formula & space group & case & theory & volume per atom [Å3/atom] & experimental value \\
\hline
cubic Tl2KVF6 & Fm-3m, No. 225 & - & DFT-PBEsol & 17.1 & - \\
monoclinic Li2MnO3 & - & - & MACE-MPA-0 (machine-learned potential) & 8.7 & volume = 8.24 Å³/atom (diffraction) \\
cubic BaSnO3 & - & started as Amm2 & MACE-MPA-0 (machine-learned potential) & 14.7 & volume = 13.87 Å³/atom (diffraction) \\
rhombohedral CuAlO2 & R3m, No. 160 & at 1.5 GPa & CHGNet 0.3.0 (machine-learned potential) & 11.4 & CuAlO2 (R-3m) at ambient pressure: volume = 10.04 Å³/atom (diffraction) \\
tetragonal ZrNi4P2 & P42/mnm, No. 136 & - & DFT-PBE & 12.3 & - \\
orthorhombic Cd2SeTe & Amm2, No. 38 & - & rSCAN & 27.7 & - \\
A15 Nb3Si & Pm-3n, No. 223 & at 6 GPa & DFT-PBEsol & 15.7 & Nb3Si (Pm-3m) at ambient pressure: volume = 18.79 Å³/atom (diffraction) \\
B2 TiRu & Pm-3m & - & WC & 14.3 & volume = 14.42 Å³/atom (diffraction) \\
trigonal MoNbN2 & P3m1, No. 156 & at 10 GPa & DFT-r2SCAN & 12.1 & - \\
cubic CuIn & Pm-3m, No. 221 & - & PET-OMAD-S (machine-learned potential) & 16.7 & - \\
hexagonal RbK2Fe3F9 & P63/mmc, No. 194 & - & PBE+U & 15.4 & - \\
rhombohedral Cd2SSe & R-3m, No. 166 & - & DFT-PBEsol & 21.1 & - \\
SiO2 & P6222 & +0.5% uniaxial strain along [0001] & vdW-DF2 & 14.4 & unstrained SiO2 (P6222): volume = 13.23 Å³/atom (diffraction) \\
monoclinic ZnV2O6 & C2, No. 5 & at 20 GPa & DFT-r2SCAN & 9.6 & ZnV2O6 (C2) at ambient pressure: volume = 11.07 Å³/atom (diffraction) \\
cubic Ba2BiTaS6 & Fm-3m, No. 225 & - & MACE-MPA-0 (machine-learned potential) & 27.6 & - \\
Ta2Nb2CN3 & Cm & -1.5% uniaxial strain along [100] & PET-MAD-S 1.6 (machine-learned potential) & 10.9 & - \\